Calculated properties

## GaInNSb (R3m, #160)
PBEsol+D3(BJ) results
D(E) averaged from about 0.2 eV below to about 0.2 eV above EF: 0.236 states/eV per atom

## ordered Zr0.5Ti0.5Si2 (F222, #22), uniaxially strained by +1.6% along [010]
rSCAN results
D(E) averaged from about 0.2 eV below to about 0.2 eV above EF: 0.337 states/eV per atom

## PtTiSi2 (Pmn21, #31), (001) biaxial strain, ε = +0.75%
DFT (PBEsol) results
D(E) averaged from about 0.2 eV below to about 0.2 eV above EF: 0.440 states/eV per atom

## NbZr2TiSi4 (Pmmm, #47), (001) biaxial strain, ε = +2.4%
WC results
D(E) averaged from about 0.2 eV below to about 0.2 eV above EF: 0.534 states/eV per atom

## carborundum (P-6m2, #187)
RPBE results
D(E) averaged from about 0.2 eV below to about 0.2 eV above EF: 0.287 states/eV per atom
mean magnitude of the group velocity on the Fermi surface: 10.88 10⁵ m/s

## chromium disulfide, two-dimensional (2D) nanosheet
DFT (PBE) results
D(E) averaged from about 0.2 eV below to about 0.2 eV above EF: 0.849 states/eV per atom
spin polarization near the Fermi level: 92.59 %
average in-plane Young's modulus of the sheet: 58.38 N/m
highest spin moment of any atom: 2.144 μB

## InMnNi2 (Fm-3m, #225), (001) biaxial strain, ε = -1.6%
DFT (PBE) results
D(E) averaged from about 0.2 eV below to about 0.2 eV above EF: 0.704 states/eV per atom
mean magnitude of the group velocity on the Fermi surface: 4.405 10⁵ m/s
spin polarization near the Fermi level: -35.97 %
highest spin moment of any atom: 3.460 μB
elastic strain energy: 0.975 meV atom⁻¹
mean in-plane stress σ∥ (positive = tensile): -0.584 GPa
experiment: unstrained InMnNi2 (Fm-3m): ordered moment 3.7 μB (for Mn, 15 K, XMCD)

## BiCuAg2 (P3m1, #156)
RPBE results
D(E) averaged from about 0.2 eV below to about 0.2 eV above EF: 0.377 states/eV per atom

## ZrTa2N3 (P-62m, #189), in the unit cell of Ta2NbN3
PBE+rVV10L results
D(E) averaged from about 0.2 eV below to about 0.2 eV above EF: 0.248 states/eV per atom

## TiAl3-type Pd3V
revPBE results
D(E) averaged from about 0.2 eV below to about 0.2 eV above EF: 0.796 states/eV per atom
mean magnitude of the group velocity on the Fermi surface: 3.066 10⁵ m/s
spin polarization near the Fermi level: 39.16 %
highest spin moment of any atom: 0.788 μB

## CdAgHf2 (P4mm, #99), (001)-plane biaxial strain: +3%, cell clamped out of plane
DFT (PBEsol) results
D(E) averaged from about 0.2 eV below to about 0.2 eV above EF: 0.342 states/eV per atom
mean magnitude of the group velocity on the Fermi surface: 5.176 10⁵ m/s
elastic strain energy: 25.90 meV atom⁻¹
mean in-plane stress σ∥ (positive = tensile): 6.525 GPa

## Al5CuMoTa (P4/mmm, #123)
optB88-vdW results
D(E) averaged from about 0.2 eV below to about 0.2 eV above EF: 0.425 states/eV per atom

## BaFeO3 (Pm-3m), +2.25% shear strain between [001] and [110]
DFT (PBE) results
D(E) averaged from about 0.2 eV below to about 0.2 eV above EF: 0.229 states/eV per atom
spin polarization near the Fermi level: -15.00 %
highest spin moment of any atom: 2.810 μB
elastic strain energy: 2.154 meV atom⁻¹
shear stress τ: 2.484 GPa

## PdIrGeSi (Pm)
DFT (PBE) results
D(E) averaged from about 0.2 eV below to about 0.2 eV above EF: 0.199 states/eV per atom

## AuSn8Sb (C222), -2.4% biaxial strain in the (001) plane, other dimensions held
SCAN results
remark: doubtful: the k-mesh, or the interpolation on it, may be too coarse
D(E) averaged from about 0.2 eV below to about 0.2 eV above EF: 0.481 states/eV per atom

## Re3Ga (Cmcm)
DFT-LDA results
D(E) averaged from about 0.2 eV below to about 0.2 eV above EF: 0.531 states/eV per atom